When NaCl-type zirconium monoarsenide is calculated with GGA-PBE, the formation energy from the elements is -1.10 eV/atom.

When Ti4NbC4N (space group No. 44) is calculated with r²SCAN, the net magnetic moment μ is 0.00 μ_B/atom.

We ran HSE on Ba2CdI3Br3 (space group No. 157) and found that its calculated band gap E_g is 3.00 eV.

We ran r2SCAN+rVV10 on LuCuAl (space group P-62m) and found that its hyperbolic bandwidth is 0.00 eV, its chroma C* is 2, its L* is 78, its a* is 1, its yellowness (b*) is -1 and its minimum plasma energy over polarizations is 4.07 eV.

When Mg2Ni3Sn2 (space group No. 160) is calculated with r²SCAN, the crystallographic density D_x is 6.86 g cm⁻³, the cohesive energy E_c is 3.69 eV/atom and the total density of states (TDOS) at E_F is 0.493 per eV per atom.

When Na2Re3O9 (space group No. 164) is calculated with r²SCAN, the square root of the Fermi-surface average of v_F² is 7.56 10⁵ m/s.

When KPdH2 (space group No. 123) is calculated with PBEsol, harmonic, the lowest Γ-point optical phonon frequency (PBEsol, negative if imaginary) is 113 1/cm, the highest Γ-point phonon frequency without LO-TO splitting (PBEsol) is 1386 1/cm, the PBEsol-calculated frequency of the lowest-lying cell-doubling phonon (negative for an unstable mode) is 60 1/cm, the largest imaginary phonon frequency from PBEsol (shown as negative, 0 if none) is 0 1/cm, the highest phonon frequency calculated with PBEsol is 1594 1/cm and the average phonon wavenumber in GGA-PBEsol is 506 1/cm.

We ran r2SCAN+rVV10 on Sn6SiO8 (space group No. 216) and found that its volume is 18.1 Å³/atom. Measurements on Sn6SiO8 (P63mc) find a volume of 18.77 Å³/atom (diffraction).

We ran r²SCAN on copper(I) phosphide (Cu3P) (space group No. 221) (remark: without LO-TO splitting) and found that its top zone-centre optical mode is 439 1/cm.

When sodalite-type Li4Al3Si3O12Cl is calculated with r2SCAN+rVV10, the formation energy from the elements is -2.98 eV/atom.

When sodium gallium hydride (NaGaH4) (space group No. 63) is calculated with r²SCAN, the frequency of the most intense Raman mode in the 1500–3000 cm⁻¹ range is 1909 1/cm, the differential Raman cross-section per unit volume of the most intense peak between 1500 and 3000 cm⁻¹ is 433.1 10⁻⁹ per cm and steradian, the differential Raman cross-section per unit volume summed over all non-LO lines between 1500 and 3000 cm⁻¹ is 998.5 10⁻⁹ per cm and steradian and the area of the most intense Raman band in the 1500–3000 cm⁻¹ range as a percentage of the full-spectrum area is 35 %.

When NaRhO2 (space group No. 194) is calculated with r²SCAN, the volume is 10.9 Å³/atom. As measured, NaRhO2 (R-3m) has a volume of 10.75 Å³/atom (diffraction).

When ZrSn2F8 (space group C2/m) is calculated with r2SCAN+rVV10, an upper bound, the ferroelectric double-well depth is 0.0 meV/atom and the ferroelectric switching barrier is 0.0 meV/atom.

We ran r²SCAN on TaO(AsO4) (space group No. 62) (remark: without LO-TO splitting) and found that its top zone-centre optical mode is 1026 1/cm.

We ran phonons alone in r2SCAN, at 300 K on La2AlSi3 (space group No. 44) and found that its r2SCAN electron mean free path at 300 K is 10.0 nm.

When L12 PdCu3 (space group Pm-3m) is calculated with r²SCAN, the lowest principal value of ρ_e-ph at 300 K from the r2SCAN functional is 2.75 micro-ohm cm, the resistivity ratio of the least conductive to the most conductive direction at the r2SCAN level is 1, the phonon-limited resistivity at 77 K from the Ziman formula (r2SCAN) is 0.41 micro-ohm cm, the temperature coefficient of the phonon-limited resistivity at 300 K in r2SCAN is 0.364 % per K, the τ_Drude (300 K, r2SCAN) is 34.1 fs and the plasma energy ħω_p (r2SCAN) is 7.21 eV.

We ran r2SCAN+rVV10 on (C3H9S)2(B12H12) (space group No. 148) and found that its maximum zone-center phonon frequency without the nonanalytic correction is 3154 1/cm, its frequency of the most intense Raman mode in the 700–1400 cm⁻¹ range is 761 1/cm, its differential Raman cross-section per unit volume of the most intense peak between 700 and 1400 cm⁻¹ is 71.6 10⁻⁹ per cm and steradian, its differential Raman cross-section per unit volume summed over all non-LO lines between 700 and 1400 cm⁻¹ is 118.0 10⁻⁹ per cm and steradian and its area of the most intense Raman band in the 700–1400 cm⁻¹ range as a percentage of the full-spectrum area is 10 %.

When 2H-copper scandium oxide (space group No. 194) (temperature: 300) is calculated with Boltzmann equation in r2SCAN, the mean phonon thermal conductivity at 300 K calculated with the r2SCAN functional is 23.0 W m⁻¹ K⁻¹, the lattice thermal conductivity along the least conductive direction at 300 K (BTE, r2SCAN) is 20.23 W m⁻¹ K⁻¹, the r2SCAN Boltzmann-transport lattice thermal conductivity anisotropy (highest/lowest direction) at 300 K is 1.42, the average phonon broadening relative to mode frequency at 300 K from the BTE with the r2SCAN functional is 1.7 % and the proportion of κ_L due to wave-like phonon tunnelling at 300 K (Boltzmann equation, r2SCAN) is 1 %.

When rock-salt SnSe (space group Fm-3m) is calculated with r2SCAN+rVV10, the volume is 26.8 Å³/atom. Measurements on SnSe (Fm-3m) find a volume of 27.27 Å³/atom (diffraction).

When La2SiCl2 (space group No. 12) is calculated with r2SCAN+rVV10, the crystallographic density D_x is 4.32 g cm⁻³, the formation energy ΔE_cp relative to the most competing phases is 57 meV/atom, the cohesive energy E_c is 5.04 eV/atom and the total density of states (TDOS) at E_F is 0.35 per eV per atom.

When TcRh (space group No. 166) is calculated with GGA-PBEsol, the net magnetic moment μ is 0.00 μ_B/atom.

When lithium hydride (LiH) (space group No. 225) is calculated with BSE on r2SCAN, the Li K-edge linear dichroism is 0.000 Mb and the E_CBM − E_peak for the first Li K-edge XANES peak (BSE) is 0.4 eV.

We ran r²SCAN on LaCo2B2 (space group No. 139) and found that its net magnetic moment μ is 0.00 μ_B/atom.

When KNaSb2S4 (space group P2/c) is calculated with r2SCAN+rVV10, the K_0 is 25 GPa.